crystal & space group & functional & volume [Å³/atom] & lab value \\
\hline
C14H12MnN2O4S & P-1 & r²SCAN+rVV10 & 10 & - \\
AgPd(BF4)2 & C2/m & r2SCAN meta-GGA & 14 & - \\
CH6ClN2NaO2 & Pmn21 & r²SCAN+rVV10 & 11 & volume = 11.08 Å³/atom (117 K, diffraction) \\
Sr4HfO6 & R-3c & r2SCAN meta-GGA & 16 & - \\
TlBBr3 & P21/c, no. 14 & r²SCAN+rVV10 & 27 & - \\
CuCsSe4 & P212121, no. 19 & r²SCAN+rVV10 & 29 & - \\
SrLaPd2Sb2 & P63/mmc & r²SCAN+rVV10 & 26 & - \\
Zn2Mg9Ba3 & Immm, no. 71 & r2SCAN meta-GGA & 30 & - \\
Zn4Ir2Ca & I4/mmm, no. 139 & r2SCAN meta-GGA & 16 & - \\
InAg6Ca5 & Immm, no. 71 & r2SCAN meta-GGA & 24 & - \\
RbCaFe2Br8 & P-1 & r²SCAN+U+rVV10 & 33 & - \\
Sr2Ga3Al & Fmmm & r2SCAN meta-GGA & 26 & - \\
PtNi2Fe5 & I4/mmm, no. 139 & r2SCAN meta-GGA & 12 & - \\
Tb5As2O10Cl & C2/m & r2SCAN meta-GGA & 15 & - \\
ScNdGe & I4/mmm, no. 139 & r2SCAN meta-GGA & 25 & - \\
ScCa2Se3 & Fddd, no. 70 & r2SCAN meta-GGA & 24 & - \\
Zn2Ag2Cl7 & C2/m, no. 12 & r²SCAN+rVV10 & 26 & - \\
C15H10ClNO & P-1, no. 2 & r²SCAN+rVV10 & 10 & - \\
BaFeSn3 & I4mm & r2SCAN meta-GGA & 27 & - \\
hcp praseodymium & - & r2SCAN meta-GGA & 37 & volume = 34.51 Å³/atom (diffraction) \\
Mg2Zn4Ga3 & P-1 & r2SCAN meta-GGA & 17 & - \\
YNiCuSi2 & I-4m2 & r2SCAN meta-GGA & 15 & - \\
LaLiSe2 & R-3m, no. 166 & r²SCAN+rVV10 & 26 & - \\
InIrRuTi & F-43m, no. 216 & r2SCAN meta-GGA & 15 & - \\